DFT results

Sr2PbO4-type dicadmium stannate by PBEsol => computed min. direct gap 0.50 eV
α-NaFeO2-type KBiSe₂, based on the r²SCAN-rVV10 crystal structure by an optimally tuned hybrid with spin-orbit coupling => computed min. direct gap 1.62 eV [expt.: KBiSe2 (alloy, Fm-3m): band gap = 0.84 eV (diffuse reflectance)]
Zn₂PN₃ in Cmc2₁, no. 36, r2SCAN-optimized structure by CAM-B3LYP => computed min. direct gap 8.22 eV
Na₂In₂GeSe₆ in Cc, no. 9, based on the r²SCAN-rVV10 crystal structure by G₀W₀@r²SCAN => computed min. direct gap 3.00 eV [expt.: band gap = 2.47 eV (monoclinic)]